When the (10-10) face of anti-NiAs-type niobium nitride (10.3 Å thick) is calculated with rev-vdW-DF2, the calculated energy band gap is 0.00 eV. When bulk NbN (phase not stated) is measured, the band gap is 0 eV (a metal, no gap).

We ran MACE-MPA-0 (machine-learned potential) on Ba2LaRuO6 (R-3) and found that its average volume per atom is 16.1 Å3/atom. In the lab, Ba2LaRuO6 (P-1) shows a volume of 15.59 Å³/atom (diffraction).